Computed values

Calculations on filled skutterudite EuOs4Sb12 with r2SCAN meta-GGA yield a longitudinal wave velocity vl of 4.35 km s⁻¹, a transverse acoustic velocity of 2.41 km s⁻¹ and a θD of 275 K. Experimentally, it has a Debye temperature of 304 K (filled skutterudite, single crystal, calorimetric, fitted together with an Einstein mode).
Calculations on Ba2Cu3O4Cl2 (I4/mmm) with rVV10 yield a total magnetic moment per atom of 0.1 μ_B/atom.
With PBE0, we obtain for Cu2MgSiS4 (Pmn21) an a of 7.571 Å, a unit-cell edge length b of 6.464 Å and a lattice parameter c of 6.195 Å. When it is measured, a = 7.563, b = 6.448, c = 6.179 Å (single crystal, single-crystal X-ray diffraction, on the paper's own axes).
Calculations on Tl2S (R3) with optB88-vdW yield a formation energy from the elements of -0.4 eV/atom. Experiment gives Tl2S (R-3) a formation enthalpy of -22.7 kcal/mol, or -0.328 eV/atom (298 K).
Calculations on EuSe2 (I4/mcm) with RPBE yield a formation energy from the elements of -1.3 eV/atom.
Calculations on LuNi2B2C (I4/mmm) with r2SCAN meta-GGA yield a volume of 10 Å3/atom.
With rev-vdW-DF2, we obtain for RhPb (P6/mmm) an a of 5.717 Å and a lattice parameter c of 4.488 Å. In experiments on it, a = 5.678, c = 4.428 Å (CoSn type, X-ray diffraction).
With B3LYP, we obtain for cubic perovskite KMnF3 an elastic tensor component C33 of 114 GPa, an elastic tensor component C44 of 25.0 GPa and an elastic tensor component C66 of 25.0 GPa. Measurements on it find a C44 of 25.6 GPa (perovskite, single crystal, 298 K, Brillouin light scattering).
With B3LYP, we obtain for wakefieldite (YVO4) a formation energy from the elements of -3.4 eV/atom.
With HSE06 hybrid DFT, we obtain for GdFeO3 (Pnma) (on the r2SCAN structure) (remark: on the structure from r²SCAN) an optical dielectric constant of 5.11.
Calculations on long-period superstructure epsilon-Cu3Sn with BEEF-vdW yield an a of 5.610 Å, a unit-cell edge length b of 49.122 Å and a lattice parameter c of 4.363 Å. As measured, it has a = 5.521, b = 47.781, c = 4.334 Å (293 K, diffraction, on the paper's own axes).
With r2SCAN meta-GGA, we obtain for tetragonal SrMoO4 (remark: of the electrons alone, at long wavelengths) a Δn of 0.00196.
With DD-r²SCANH with spin-orbit coupling, we obtain for 2H-MoSe2 (P63/mmc) (on the r2SCAN+rVV10 structure) a calculated Eg of 1.3 eV. When it is measured, the band gap is 1.06 eV (single crystal, indirect, photocurrent spectroscopy).
Calculations on Yb (Fm-3m) with LAK yield a volume of 37 Å3/atom. Experimentally, Yb (P63/mmc) has a volume of 41.63 Å³/atom (diffraction).
With DFT (PBE), we obtain for D022 TaAl3 a volume of 16 Å3/atom. Experimentally, it has a volume of 15.75 Å³/atom (293 K, diffraction).
With BLYP, we obtain for Cr3Ir (Pm-3n) (remark: in its own antiferromagnetic order) a total magnetic moment per atom of 0.0 μ_B/atom.